DFT results

* YPaO4 (P4/mmm): r2SCAN meta-GGA volume 12.8 A^3/atom
* RbNaPb2Se3 (C2): r2SCAN+rVV10 volume 34.0 A^3/atom
* Si2H5Cl3 (P-1): r2SCAN+D4 volume 18.3 A^3/atom
* LaNi3ZnAl (P2/m): r2SCAN meta-GGA volume 15.5 A^3/atom
* NaLiSiO3 (Pna21): r2SCAN meta-GGA volume 11.3 A^3/atom
* AuInTe2 (Ibam): r2SCAN+rVV10 volume 31.4 A^3/atom
* NaLaTiReO6 (P21): HSE06 hybrid DFT volume 11.9 A^3/atom
* titanium dioxide (I4/mmm): r2SCAN meta-GGA volume 25.0 A^3/atom [measured: TiO2 (P42/mnm): volume 10.41 Å³/atom (diffraction)]